{"compound": "ZnMgSi₂As₄", "space_group": "I4̄", "system": "under uniaxial strain of -3.6% in the [110] direction, other dimensions fixed", "method": "MACE-MPA-0 (machine-learned potential)", "E(ε) − E(0) [meV/atom]": 11.16, "uniaxial stress (+ tensile, − compressive) [GPa]": -4.359}
{"compound": "TaMo2ReS8", "space_group": "Pmm2", "system": "-0.5% biaxial strain in the (010) plane", "method": "r²SCAN+D3(BJ)", "distance from S to its farthest first-shell neighbor [Å]": 2.433, "strain along the (010) plane normal [%]": 0.051}
{"compound": "Ge₂Ga₂S₅", "space_group": "P3̄m1", "method": "LDA+SOC", "calculated bandgap [eV]": 0.00}
{"compound": "LiNbNCl", "space_group": "P-6m2", "method": "PET-OMat-S (machine-learned potential)", "V/N [Å³ per atom]": 13.6}
{"compound": "GaAu₂", "space_group": "I4/mmm", "method": "r²SCAN", "density of states within about 0.2 eV of the Fermi energy [states/eV per atom]": 0.294, "average Fermi velocity [10⁵ m/s]": 10.79}
{"compound": "MoWS₂Te₂", "space_group": "Cm", "system": "+1.5% biaxial strain parallel to (100)", "method": "r²SCAN", "direction-averaged hole mass mh (harmonic mean) [mₑ]": 1.130}
{"compound": "ZnPbS₂", "space_group": "I4/mcm", "method": "GGA-PBE", "remark": "without LO-TO splitting", "maximum zone-center phonon frequency (no LO-TO splitting) [cm-1]": 301}
{"compound": "Ni₂PtPd", "space_group": "P2/m", "system": "at the lattice parameters of CoPtNi₂", "method": "GGA-PBE", "mean nearest-neighbour (NN) spacing [Å]": 2.579, "mean bond length between the Pd site and its 12 nearest neighbours [Å]": 2.592}
{"compound": "Sn₅Si₇", "space_group": "P3m1", "method": "GGA-PBE", "V/N [Å³ per atom]": 26.5}
{"compound": "chalcopyrite ZnGeAs2", "space_group": "I-42d", "system": "-2% uniaxial strain along [001]", "method": "GGA-PBE", "frequency of the lowest Γ-point optical mode (negative values denote imaginary frequencies) [cm-1]": 65.35}
{"compound": "TiCo", "space_group": "R3̄m", "measured": "TiCo (Pm-3m): formation enthalpy = -82.6 kJ/mol, or -0.428 eV/atom (298 K, direct synthesis calorimetry)", "method": "optB86b-vdW", "formation energy [eV per atom]": -0.11}
{"compound": "SnZrS₄", "system": "ultrathin sheet, at the lattice parameters of ZrSnSe₄", "method": "HSE", "electron affinity (EA) [eV]": 6.01}